DFT results

Compound & Symmetry & Case & Theory & Remark & Result & experimental value \\
\hline
Mg3Pt5 & Cmmm & (111) surface & r2SCAN+rVV10 & - & surface energy γ 2.02 J/m² & - \\
hexagonal TmRu$_3$B$_2$ & No. 191 & - & r2SCAN & - & mean atomic volume 12.9 Å³ per atom & volume = 12.97 Å³/atom (diffraction) \\
Zn2Ge2AsP3 & C2 & - & HSE06 with spin-orbit coupling where it matters, at 300 K & - & density of states effective mass of holes calculated with the HSE06 hybrid functional 0.43 m0 & - \\
Al15Sn8WO32 & P1 & - & r2SCAN & the magnetic order is undecided & net magnetization 0.02 μB/atom & - \\
TiAsTe & Immm & - & r2SCAN+rVV10 & - & formation energy from the elements -0.79 eV atom⁻¹ & - \\
quadruple perovskite Mn₄Cu₃DyO₁₂ & - & - & r2SCAN & - & D$_{calc}$ 6.72 g/cm3; signed distance to the hull of all other phases (positive above) 3 meV per atom; electronic density of states at the Fermi level N(E$_F$) 0.20 per eV per atom & - \\
tetragonal MnNi$_4$ & No. 87 & C$_\text{i}$ & r2SCAN & - & binding energy of a single interstitial C atom -1.02 eV; V(host + one C atom) − V(host) 7.1 Å³; C-induced change in net cell magnetic moment (one atom added) -2 μB & - \\
Fe13Ge2 & P-1 & - & r2SCAN & - & elongation of the equilibrium crystal shape 1.025; flatness of the equilibrium crystal shape 1.06; percentage of total facet area from the dominant form in the equilibrium morphology 14 %; average surface energy γ$_{avg}$ of the Wulff particle 2.18 J/m²; formation energy of a 5 nm nanoparticle 0.159 eV atom⁻¹; sphericity of the Wulff shape 0.96 & - \\
tetragonal ScVGe & No. 139 & - & r2SCAN & - & shear modulus 59 GPa; Young's modulus (Y) 147 GPa & - \\
beta-silver molybdate & - & - & HSE06 with spin-orbit coupling where it matters, at 300 K & - & conduction-band DOS effective mass from HSE06 1.00 m0 & - \\
tetragonal Hf$_2$Pd$_3$Cu (001) & No. 99 & - & RPA, on RPBE's structures & - & E$_{ads}$(H) from the RPA -0.31 eV & - \\
Sc4NiIr2 & R-3m & (0001) surface & BEEF-vdW, on RPBE's structures & - & ΔE$_{ads}$ of H* (DFT, BEEF-vdW) -0.44 eV; adsorption energy ΔE$_{ads}$ of CH$_3$ calculated with the BEEF-vdW functional 0.46 eV; difference in adsorption energies (H minus CH$_3$) at the BEEF-vdW level -0.90 eV & - \\